[M06-HF] NiScAs (F-43m), on the lattice of ScPdAs: magnetic moment = 0.00 μB per atom
[LDA] ScFe2CrN (P4/mmm): magnetic moment = 0.00 μB per atom
[GGA-PBEsol] Au8CrZr (P4/m): magnetic moment = 0.34 μB per atom
[r²SCAN] PdCo2Mn (P4mm) (remark: doubtful: it relaxed to a cell whose proportions differ from the given one's by over 8%): magnetic moment = 2.01 μB per atom
[OFR2] PdCo2FeN (P4/mmm), +1.12% shear strain between [110] and [001]: magnetic moment = 1.24 μB per atom
[SCAN+rVV10] Pt5Mn (Cmmm), +2% biaxial strain in the (010) plane, other dimensions held: magnetic moment = 0.88 μB per atom
[GGA-PBEsol] RbFeF6 (R-3m): magnetic moment = 0.38 μB per atom
[WC] CoRuZrSc (F-43m), on the lattice of ScZrRuIr: magnetic moment = 0.05 μB per atom
[GGA-PBEsol] Ni2TiSi2 (P4/mbm): magnetic moment = 0.02 μB per atom
[rVV10] PtVS3Te (P3m1): magnetic moment = 0.19 μB per atom
[r2SCAN+rVV10] theta-MnN (I4/mmm), -1.5% uniaxial strain along [110]: magnetic moment = 0.00 μB per atom
[optB88-vdW] MnFeCoSn (Pmmm), on the lattice of MnCoRuSn: magnetic moment = 1.01 μB per atom; vs expt.: unstrained MnFeCoSn (alloy, F-43m): saturation moment per atom 1.01 μB (SQUID magnetometry)
[r²SCAN] FeCo2 (C2/c): magnetic moment = 2.04 μB per atom
[r²SCAN] Ni4Mo (R-3m): magnetic moment = 0.49 μB per atom
[LDA] Ga4Mn (Im-3m), +1% biaxial strain in the (111) plane: magnetic moment = 0.00 μB per atom
[r²SCAN] stannite-type InMn2CuSe4 (I-42m), -0.75% biaxial strain in the (001) plane: magnetic moment = 0.00 μB per atom
[PBEsol+SOC] VPd2Ni (P4/mmm), on the lattice of VPd2Au: magnetic moment = 0.00 μB per atom
[AM05] L21 AlIr2Mn: magnetic moment = 1.00 μB per atom
[PBEsol+SOC] Au5Mn (P-62m), at 3 GPa: magnetic moment = 0.71 μB per atom
[GGA-PBEsol] half-Heusler BiPtEr, +2% biaxial strain in the (001) plane, other dimensions held: magnetic moment = 0.91 μB per atom
[GGA-PBEsol] MnSnF6 (R-3) (remark: not the ground state): magnetic moment = 0.62 μB per atom
[MS-PBEl] Co6Ti4ScLu (I4/mmm): magnetic moment = 0.37 μB per atom
[r2SCAN+rVV10] MnTaTe4 (P2/m): magnetic moment = 0.66 μB per atom
[AM05] GaInMn6C2 (Fm-3m), -2% uniaxial strain along [001]: magnetic moment = 1.37 μB per atom